Calculated properties

DFT-PBEsol run on α-tellurium(IV) oxide, -1.2% uniaxial strain along [110] finished: lattice constant a = 4.785 Å, lattice constant c = 7.467 Å, density = 6.199 g/cm³, longest distance from O to its first shell of neighbours = 2.130 Å, mean transverse strain = 0.003 %; vs observed: unstrained TeO2 (P41212): density = 6.02 g/cm³ (298 K); unstrained TeO2 (α (paratellurite), P41212): a = 4.79 Å (single crystal)
DFT (r2SCAN) run on Zn4InScO7 (space group P63/mmc) finished: lattice constant a = 3.349 Å, lattice constant c = 33.22 Å, density = 5.489 g/cm³, mean distance to the nearest neighbour = 1.986 Å, shortest distance from Zn to its first shell of neighbours = 1.958 Å, longest distance from Zn to its first shell of neighbours = 2.027 Å
DFT-PBE run on MnP-type nickel monosilicide (space group Pnma, #62) finished: lattice constant a = 5.197 Å, lattice constant b = 3.341 Å, lattice constant c = 5.631 Å, density = 5.896 g/cm³, mean distance to the nearest neighbour = 2.288 Å, shortest distance from Ni to its first shell of neighbours = 2.288 Å; vs observed: a = 5.175, b = 3.332, c = 5.609 Å (diffraction, on the paper's own axes), density = 5.86 g/cm³ (B31 (MnP type))
DFT-PBE run on Ag2Cu2OS (space group Cmm2) finished: lattice constant a = 6.300 Å, lattice constant b = 7.700 Å, lattice constant c = 4.733 Å, density = 5.655 g/cm³, mean distance to the nearest neighbour = 1.990 Å, shortest distance from S to its first shell of neighbours = 2.120 Å
DFT-PBEsol run on monoclinic LaTaO4 (space group P21/c), +1.5% uniaxial strain along [100] finished: lattice constant a = 7.742 Å, lattice constant b = 5.513 Å, lattice constant c = 7.774 Å, density = 7.837 g/cm³, mean distance to the nearest neighbour = 2.035 Å, shortest distance from O to its first shell of neighbours = 1.930 Å; vs observed: LaTaO4 (monoclinic P21/c): a = 7.701, b = 5.561 Å (ceramic, powder XRD, on the paper's own axes)
DFT-PBE run on SiGe3N4O2 (space group P1, #1), -1.6% uniaxial strain along [010] finished: lattice constant a = 5.107 Å, lattice constant b = 5.387 Å, lattice constant c = 5.500 Å, density = 4.086 g/cm³, mean distance to the nearest neighbour = 1.743 Å, shortest distance from Si to its first shell of neighbours = 1.638 Å
DFT-PBE run on magnesium silicon diphosphide (space group P3m1, #156) finished: lattice constant a = 3.888 Å, lattice constant c = 6.633 Å, density = 2.187 g/cm³, mean distance to the nearest neighbour = 2.288 Å; vs observed: MgSiP2 (chalcopyrite, I-42d): density = 2.29 g/cm³ (from lattice constants)
PBE+D3(BJ) run on WMo2ReS8 (space group P3m1, #156), -1% biaxial strain in the (0001) plane finished: lattice constant a = 3.117 Å, lattice constant c = 24.15 Å, density = 6.686 g/cm³, mean distance to the nearest neighbour = 2.397 Å, shortest distance from Re to its first shell of neighbours = 2.397 Å, longest distance from Re to its first shell of neighbours = 2.401 Å
DFT-PBEsol run on CoPd2NiGe4 (space group Pm, #6) finished: lattice constant a = 5.560 Å, lattice constant b = 3.423 Å, lattice constant c = 6.057 Å, density = 8.944 g/cm³, mean distance to the nearest neighbour = 2.394 Å, β of the conventional cell = 90.12 °
DFT (r2SCAN) run on HfNbCN (space group R3m, #160) finished: lattice constant a = 3.182 Å, lattice constant c = 15.70 Å, density = 10.76 g/cm³, mean distance to the nearest neighbour = 2.238 Å, shortest distance from N to its first shell of neighbours = 2.270 Å, longest distance from N to its first shell of neighbours = 2.289 Å
DFT-PBE run on Co2InSb (space group P21), at 4 GPa finished: lattice constant a = 4.964 Å, lattice constant b = 4.951 Å, lattice constant c = 5.011 Å, density = 9.574 g/cm³, mean distance to the nearest neighbour = 2.539 Å
DFT-PBE run on Sn3Si5 (space group R3m, #160) finished: lattice constant a = 4.186 Å, lattice constant c = 41.10 Å, density = 3.967 g/cm³, mean distance to the nearest neighbour = 2.522 Å, shortest distance from Sn to its first shell of neighbours = 2.588 Å, longest distance from Sn to its first shell of neighbours = 2.634 Å